DFT results

[DFT-r2SCAN] Sc6SiSe5 (space group C2/m): magnetic moment = 0.00 μB/atom
[DFT-r2SCAN] corundum-type Mg4Ta2O9: depth of the self-trapped hole's level = 2.28 eV, hole self-trapping energy = 0.862 eV
[DFT-r2SCAN] tetragonal Mo2N: magnetic moment = 0.00 μB/atom
[DFT-r2SCAN] Ca3Mg7Pt4 (space group C2/m): volume = 21.4 Å³/atom
[DFT-r2SCAN] ordered Ga0.5Al1.5O3 (space group P-1), neutral Al vacancy: change of the net moment by a vacancy = 3 μB
[r2SCAN+rVV10] Y2InSe (space group Cmcm), neutral In vacancy: change of the net moment by a vacancy = 0.00 μB
[r2SCAN+rVV10] BaCdSe2 (space group Pnma): density = 5.73 g/cm³, energy above competing phases = 22 meV/atom, cohesive energy = 3.80 eV/atom
[r2SCAN+U] GdCuO2 (space group R-3m): computed band gap = 3.28 eV
[DFT-r2SCAN] WPd3 (213) (space group I4/mmm): work function = 4.83 eV
[DD-r2SCANH with spin-orbit coupling] ordered Mg0.4Cd0.2Zn0.4Se (space group Imm2): excess of the least direct gap over the band gap by DD-r2SCANH = 0.00 eV
[DFT-r2SCAN] Zn2V2O7 (211) (space group Fd-3m): surface energy = 0.20 J/m2
[DFT-r2SCAN] double perovskite Sr2AlTaO6 (space group Fm-3m): binding energy of a hydrogen-like donor = 54.8 meV, orbital radius of a hydrogen-like donor = 5.5 Å, static permittivity that screens a point charge = 23.3
[DFT-r2SCAN] fluorite-type RhH2 (111): surface energy = 0.79 J/m2
[r2SCAN+D4] Bi2AsS2 (space group P-1): shear modulus = 10 GPa, Young's modulus = 25 GPa
[DFT-r2SCAN] MnFe5Al4 (space group C2/m): bulk modulus = 120 GPa
[DFT-r2SCAN] MnBe16Sn7Ge8As32 (space group P-4): largest atomic moment = 3.75 μB, magnetisation = 0.00 T, size of the spin polarisation at Fermi level = 0.00 %, lead of parallel spins over the best other order = -10 meV per magnetic atom
[DFT-r2SCAN] NdMnO3 (space group Pnma): density = 6.97 g/cm³, energy above competing phases = -55 meV/atom, states at Fermi level = 0.10 per eV per atom
[DFT-r2SCAN] Mn3Co20B6 (100) (space group Fm-3m): surface energy = 2.62 J/m2
[DFT-r2SCAN] Ru5Si3 (space group Pbam), (110) surface: surface energy = 2.34 J/m2
[DFT-r2SCAN] ordered Hg0.5Cd0.5O (01-12) (space group R-3m): ionization potential = 5.34 eV
[DFT-r2SCAN] VNi4Zn3 (space group P4/mmm): density = 8.64 g/cm³, energy above competing phases = 11 meV/atom, cohesive energy = 3.69 eV/atom, states at Fermi level = 0.52 per eV per atom
[DFT-r2SCAN] SrAu2Ga2 (space group P4/nmm): magnetic moment = 0.00 μB/atom
[DFT-r2SCAN] RbTlSe3 (010) (space group P21/c): surface energy = 0.10 J/m2
[DFT-r2SCAN] Ti2TaAlC2 (space group P63/mmc): density = 7.01 g/cm³, energy above competing phases = -13 meV/atom, cohesive energy = 6.86 eV/atom, states at Fermi level = 0.38 per eV per atom
[r2SCAN+U+rVV10] MnTa2O6 (space group P42/mnm): largest atomic moment = 4.18 μB, magnetisation = 0.00 T, lead of parallel spins over the best other order = -5 meV per magnetic atom
[r2SCAN+rVV10] Ho2TeSe2 (012) (space group Fddd): surface energy = 0.69 J/m2
[r2SCANh] BiGa24Al7N32 (space group P1), without spin polarization: formation energy = -0.81 eV/atom
[r2SCAN+rVV10] olivine-type Cd2GeO4: volume = 13.6 Å³/atom [expt.: volume 13.54 Å³/atom (diffraction)]
[r2SCAN+rVV10] YCuTe2 (01-12) (space group P3m1), against: Si (remark: a learned potential puts a cut that couldn't be used 0.10 J/m² lower): semilocal ionisation energy = 4.71 eV, semilocal electron affinity = 3.94 eV
[DFT-r2SCAN] Mg8Hg8Zn16OS31 (11-1) (space group Cm): surface energy = 0.46 J/m2
[DFT-r2SCAN] LiCu5B12O24 (space group I-4) (remark: the magnetic order is undecided): largest atomic moment = 0.67 μB, magnetisation = 0.13 T, size of the spin polarisation at Fermi level = 100 %, lead of parallel spins over the best other order = 3 meV per magnetic atom
[DFT-r2SCAN] Ta16W11Os5 (space group Im-3m): volume = 16.5 Å³/atom